formula	space group	case	functional	remark	result	expt.
AlB3N3P	Amm2, no. 38	-	SevenNet-0 (machine-learned potential)	-	cell volume per atom 9 Å^3/atom	-
PbSiO3	Pm-3m, no. 221	-	HSE06	-	cell volume per atom 10 Å^3/atom	PbSiO3 (P2/c): volume 14.79 Å³/atom (diffraction)
Ti2ScBaO6	P4/mmm, no. 123	-	MACE-MPA-0 (machine-learned potential)	-	E_form -3.1 eV atom⁻¹	-
SnTi2Ca2O8	C2/m, no. 12	-	r2SCAN+D3(BJ)-ATM	-	direction-averaged hole mass m_h (harmonic mean) 2.494 mₑ	-
Sn2AlAu9	P4/mmm, no. 123	-	MACE-MPA-0 (machine-learned potential)	-	elastic modulus C11 107.1 GPa; elastic modulus C12 100.1 GPa; elastic modulus C13 89.32 GPa; elastic modulus C33 92.10 GPa; elastic modulus C44 -7.47 GPa	-
PdFeS2	P-6m2, no. 187	-2% uniaxial strain along [0001]	LDA	-	magnetic moment 0.0 μ_B/atom	-
LiNb13O33	C2/m	+0.75% shear strain between [100] and [010]	PET-OMat-S+D3(BJ) (machine-learned potential)	-	shearing stress (τ) 0.102 GPa	-
ZnCo3Re2	P-3m1, no. 164	-	SevenNet-0 (machine-learned potential)	doubtful: this method may have relaxed the cell to another structure than the given one	frequency of the lowest Γ-point optical mode (negative values denote imaginary frequencies) 37.76 cm^-1	-
PdCo4Fe3	Pm, no. 6	-0.75% biaxial strain in the (001) plane	PBEsol	-	cell length a 5.627 Å; unit-cell edge length b 2.756 Å; unit cell dimension c 5.856 Å; ρ_calc 9.321 g/cm³; average nearest-neighbor distance 2.403 Å; distance from palladium to the closest atom in its first coordination shell 2.536 Å	-
C16H22Br6F2As2Sn	P-1, no. 2	-	r2SCAN+D3(BJ)	without LO-TO splitting	ω_max(Γ) 3207 cm^-1	-
WPO4F	C2/c, no. 15	-1% biaxial strain in the (001) plane	PBEsol	-	calculated bandgap energy 0.0 eV	-
Sc3LaO6	Imm2, no. 44	+1% biaxial strain in the (010) plane	AM05	-	calculated bandgap energy 3.5 eV	-
TiMo2TaTe8	P-6m2	-	r²SCAN	-	D(E) averaged from about 0.4 eV below to about 0.4 eV above E_F 0.357 states/eV per atom	-
MoCrAs2	Pmc2_1, no. 26	at 4 GPa	HSE12s	-	calculated bandgap energy 0.0 eV	-
Sc3Cu2Li	P4/mmm	-	r²SCAN	-	incompressibility 52 GPa	-
ordered AlP0.8Sb0.2	R3m, no. 160	+1.5% uniaxial strain along [0001]	GFN1-xTB (tight binding)	-	E(ε) − E(0) 1.839 meV per atom; σ_uniaxial (tensile > 0) 1.752 GPa	-